{"formula": "Ni2TiS4", "sg": "Imma", "xc": "a learned potential, on a structure that the potential relaxed and DFT didn't", "volume by a learned potential, on a structure that it relaxed and DFT didn't [Å³ per atom]": 16.23, "formation energy by a learned potential, on a structure that it relaxed and DFT didn't [eV per atom]": -0.821, "energy above rivals by a learned potential, on a structure that it relaxed and DFT didn't [meV per atom]": 52}
{"formula": "Ti5N4", "sg": "I4/m", "case": "(001) surface", "xc": "r²SCAN", "work function [eV]": 2.92}
{"formula": "Ti2W8Fe5", "sg": "P42/mnm", "xc": "r²SCAN", "largest atomic moment [μB]": 2.55, "magnetisation [T]": 0.00, "size of the spin polarisation at Fermi level [%]": 0.00, "lead of parallel spins over the best other order [meV per magnetic atom]": -49}
{"formula": "YAuRu2O6", "sg": "P4/nbm", "xc": "r²SCAN", "formation energy [eV per atom]": -1.40}
{"formula": "(210)-oriented Hf3Ti4Fe16In surface", "sg": "P-43m", "xc": "r²SCAN", "surface energy [J/m²]": 2.55}
{"formula": "Cu2HfO4", "sg": "P2/c", "xc": "r²SCAN", "magnetic moment [μB per atom]": 0.00}
{"formula": "TiW2O6", "sg": "P3m1", "xc": "r²SCAN+U", "volume [Å³ per atom]": 11.0}
{"formula": "(103)-oriented BaTi2Bi2 surface", "sg": "I4/mmm", "xc": "r²SCAN", "surface energy [J/m²]": 0.60}
{"formula": "InMoO3", "sg": "R-3", "case": "start: HSE06", "xc": "spin-polarised G0W0@HSE06", "margin from the conduction edge up to the lowest empty d level by G0W0 from HSE06 [eV]": 1.28}
{"formula": "NbFeGe", "sg": "P-62m", "xc": "r²SCAN", "bulk modulus [GPa]": 173}
{"formula": "Sc3MoN4", "sg": "C2", "xc": "r²SCAN", "bulk modulus [GPa]": 227}
{"formula": "SrMn2As2", "sg": "I4/mmm", "observed": "SrMn2As2 (trigonal CaAl2Si2-type, P-3m1): ordered moment = 3.6 μB (for Mn, neutron diffraction)", "xc": "r²SCAN", "largest atomic moment [μB]": 3.88, "magnetisation [T]": 0.00, "lead of parallel spins over the best other order [meV per magnetic atom]": -445}